Simulation summary

Ba2Pt, thin film exposing the (11-20) face, around 9 angstroms thick, outermost platinum swapped out for palladium
functional: vdW-DF3-opt2
calculated energy band gap: 0.00 eV

Ba2SrPd (Immm)
functional: hybrid DFT (HSE06)
calculated energy band gap: 0.00 eV

B1 potassium iodide
functional: PBE0
calculated energy band gap: 5.66 eV
measured: band gap 6.3 eV (direct)

rhombohedral Mg2Cd3S3Te2 (R3m)
functional: sX-LDA
calculated energy band gap: 0.59 eV

orthorhombic Ti4Ni2P3 (Amm2), (010) surface, thickness t = 21.4 Å
functional: HSEsol
calculated energy band gap: 0.00 eV

BiSb3Te6 (Imm2), (100) surface, 6.5 Å film
functional: r²SCAN+SOC
calculated energy band gap: 0.00 eV
measured: bulk BiSb3Te6 (alloy, R-3m): band gap 0.17 eV (FTIR absorption edge)

Ti5Se4 (I4/m)
functional: MS-PBEl
calculated energy band gap: 0.00 eV

hexagonal Ag2BrI (P63mc), ultrathin sheet, 3-layer slab
functional: PBE0@PBE
calculated energy band gap: 2.72 eV

MnCoPt2Ni2 (P2/m)
functional: hybrid DFT (HSE06)
calculated energy band gap: 0.00 eV

BaCu2Al, thin film exposing the (11-20) face, roughly 13 angstroms thick, using the ordered phase's crystallographic axes, outermost barium atoms replaced by lanthanum
functional: MGGAC
calculated energy band gap: 0.00 eV

rhombohedral Cd3Hg2SeTe4 (R3m), (11-20) surface, thickness t = 4.5 Å
functional: hybrid DFT (HSE06)
calculated energy band gap: 2.38 eV

BaGaAl (P4/nmm), (100) surface, 6.7 Å film
functional: SCAN+rVV10
calculated energy band gap: 0.00 eV

tetragonal TaRhNiCu (I-4m2), (100) surface, thickness t = 5.7 Å
functional: hybrid DFT (HSE06)
calculated energy band gap: 0.00 eV

orthorhombic ScAlGe (Cmcm)
functional: DFT (r2SCAN)
calculated energy band gap: 0.00 eV

tetragonal Zr4NbPd3 (P4/mmm), (110) surface, thickness t = 12.0 Å
functional: HSEsol
calculated energy band gap: 0.00 eV

tetragonal gallium antimonide (GaSb) (I-4m2)
functional: HSEsol
calculated energy band gap: 0.00 eV
measured: GaSb (cubic, F-43m): band gap 0.7 eV (300 K)

monoclinic AuAgCuIn3 (C2/m), (110) surface, thickness t = 14.1 Å
functional: hybrid DFT (HSE06)
calculated energy band gap: 0.00 eV

monoclinic InAl2As3 (Cc), (010) surface, thickness t = 12.3 Å
functional: SOGGA
calculated energy band gap: 1.01 eV

monoclinic BiAlTe3 (P21/m), (110) surface, thickness t = 11.1 Å
functional: hybrid DFT (HSE06)
calculated energy band gap: 1.73 eV

Na2TiO3, thin film exposing the (001) face, approximately 8 Å thick
functional: hybrid DFT (HSE06)
calculated energy band gap: 4.84 eV

trigonal SrRuAlO6 (P312)
functional: PBEsol+DMFT
calculated energy band gap: 0.00 eV

orthorhombic Cu3GeO4 (Pmn21), (110) surface, thickness t = 8.3 Å
functional: HSE12
remark: doubtful
calculated energy band gap: 0.73 eV

cubic Rh2CuAl (Fm-3m), (110) surface, thickness t = 10.4 Å
functional: r²SCAN+D3(BJ)
calculated energy band gap: 0.00 eV

rhombohedral LiCrSe2 (R-3m), (11-20) surface, thickness t = 14.6 Å
functional: HISS
calculated energy band gap: 1.00 eV